Calculated properties

zinc chromite (space group I41/amd, no. 141), +2.25% biaxial strain in the (001) plane by PBE → max. atomic spin moment m_s 2.523 μB
MnSO4 (space group Cmcm), spins ferromagnetic by PBEsol → max. atomic spin moment m_s 4.520 μB; vs lab value: MnSO4 (orthorhombic, Cmcm): ordered moment = 4.8 μB (for Mn, 4.2 K)
Bi2FeScO6 (space group P4/mmm, no. 123) by HSE06 → max. atomic spin moment m_s 2.446 μB
Ba2NiMoO6 (space group Fm-3m, no. 225), on the lattice of Sr2NiMoO6 by LAK → max. atomic spin moment m_s 1.691 μB; vs lab value: Ba2NiMoO6 (Fm-3m): ordered moment = 2.04 μB (for Ni, by neutron diffraction, on a powder)